DFT results

With DFT-PBEsol, we obtain for the (112̄0) surface plane of rhombohedral MgCdS₂ (space group #160) (slab thickness = 8.1 Å) a surface formation energy of 0.5 J/m².

Calculations on hexagonal BaAgBi (space group #194) with r2SCAN+D3(BJ) yield a volume per atom of 33 Å³/atom. Experimentally, BaAgBi (P63/mmc) has a volume of 32.17 Å³/atom (293 K, diffraction).

With HSE06@PBE, we obtain for trigonal Pb₆S₅Se (space group #164) a computed smallest direct gap of 0.618 eV.

With optB88-vdW, we obtain for a slab model of the (101) surface of dicobalt boride (Co₂B) (thickness of about 8 Å, with substitution of the outermost B by C) a WF of 4.5 eV.

Calculations on triclinic Ge₂SnSiO₈ (space group #1) with DFT-PBEsol yield a mass per unit volume of 3.392 g/cm3, an average nearest-neighbor distance of 1.716 Å, a lattice parameter along the a axis of 5.173 Å, a b-axis length of 5.215 Å, a lattice parameter c of 8.751 Å and a Si–neighbour distance averaged over the 4 closest atoms of 1.632 Å.

Calculations on orthorhombic AlB₃P₂Sb₂ (space group #35) with DFT (LDA) yield an average DOS within approximately ±0.4 eV of the Fermi level of 0.055 states/eV per atom.

With DFT-PBEsol, we obtain for Sb_Si in trigonal Sn₃Ge₂Si (space group #156) (substituted fraction x = 1/4) (remark: doubtful: it includes the strain energy of another functional's geometry) an energy of substitution of 0.2 eV.

Calculations on orthorhombic HfNb₂CN₂ (space group #71) with DFT-PBE yield an average DOS within approximately ±0.2 eV of the Fermi level of 0.403 states/eV per atom.

With HSEsol, we obtain for R-manganese(IV) oxide (remark: not the ground state) a computed electronic band gap of 3.1 eV. When MnO2 (β, P42/mnm) is measured, the band gap is 0.26 eV.

Calculations on the (100) surface plane of tetragonal In₃P₂Sb (space group #119) (slab thickness = 6.5 Å) with DFT-PBE yield an E_vac − E_VBM of 4.6 eV.

With SevenNet-0 (machine-learned potential), we obtain for monoclinic yttrium orthotantalate (YTaO₄) (space group #4) a compression modulus of 158 GPa.

Calculations on neutral v_S in rhombohedral lithium thioantimonate(III) (Li₃SbS₃) (space group #148) (28-atom host supercell) with DFT-PBEsol yield an average nearest-neighbor outward relaxation at the defect site of 0.069 Å and a displacement d_max of the most displaced host atom of 0.333 Å.